DFT results

OFR2 predicts that PtTe (R3̄m, #166) has a volume of 23 Å³ per atom. In experiments on it, the volume is 22.65 Å³/atom (diffraction).
B3LYP gives cubic GeTe a volume of 29 Å³ per atom. When it is measured, the volume is 27.16 Å³/atom (diffraction).